First-principles data

[DFT-PBE] Li3 O12 Ta1 Te4 [P1, #1], ε_biax = -1.5% in the (001) plane: volume per atom = 14.4 Å³ per atom
[GFN1-xTB (tight binding)] Ge1 Si1 [Cm, #8], under +1.5% shear between [010] and [001] (remark: doubtful: the gap is so narrow that the bands may be inverted): average electron effective mass = 0.31 mₑ
[DFT (LDA)] 4H-Ge, under +1.12% shear between [1-100] and [0001] (remark: without LO-TO splitting): maximum zone-center phonon frequency (no LO-TO splitting) = 297 cm-1; vs observed: unstrained Ge (Fd-3m): highest zone-centre phonon 301 cm⁻¹ (Raman spectroscopy)
[DFT-PBE] Fe2 Mo2 Ni1 Si4 [P3m1, #156] (remark: doubtful: it includes the strain energy of another functional's geometry): ΔEf = -0.06 eV atom⁻¹
[DFT-PBE] SnSi2Ge3 [P3m1], -2.4% biaxial strain in the (11-20) plane: energy difference ΔE with respect to the unstrained lattice = 12.10 meV per atom, mean in-plane stress (negative in compression) = -3.224 GPa
[LAK] Ge1 Mg2 O6 Sn1 [R3, #146]: hole conductivity effective mass (directional harmonic mean) = 1.924 mₑ
[DFT-PBE] O6 Pb1 Sr2 Zr1 [P4/mmm, #123]: average electron effective mass = 0.21 mₑ
[DFT-PBEsol] O6 S1 W1 [P4/mmm, #123]: volume per atom = 12.0 Å³ per atom
[DFT (LDA)] Pb1 S1 Sn1 Te1 [Pmm2, #25], +1% biaxial strain parallel to (001), zero out-of-plane strain: energy difference ΔE with respect to the unstrained lattice = 1.995 meV per atom, mean in-plane stress (negative in compression) = 1.117 GPa
[RPBE+D3] CaAl2Si2-type BaCd2As2 [P-3m1], on the lattice of BaCd2P2: calculated minimum direct band gap = 0.566 eV; vs observed: unstrained BaCd2As2 (P-3m1): band gap 0.73 eV (powder, photoluminescence)
[DFT-PBEsol] HfGeSi4O12 [C2], at 3 GPa: average electron effective mass = 0.59 mₑ
[DFT-PBE] Ga [Cmce], +2.4% biaxial strain in the (100) plane (remark: without LO-TO splitting): maximum zone-center phonon frequency (no LO-TO splitting) = 215 cm-1; vs observed: unstrained Ga (Cmce): highest zone-centre phonon 246 cm⁻¹ (Raman scattering)
[revPBE] Al1 B1 N1 P1 [Cm, #8], uniaxial strain ε = +0.5% along [001]: volume per atom = 12.3 Å³ per atom
[DFT-PBE] C4 Ta1 Zr3 [P-6m2, #187]: ΔEf = -0.63 eV atom⁻¹
[DFT-PBE] Mn3 Ni1 Te4 [C2/m, #12]: calculated energy band gap = 0.00 eV
[CHGNet 0.3.0 (machine-learned potential)] Ba1 Hf1 O2 S1 [P4/mmm, #123] (remark: without LO-TO splitting): maximum zone-center phonon frequency (no LO-TO splitting) = 341 cm-1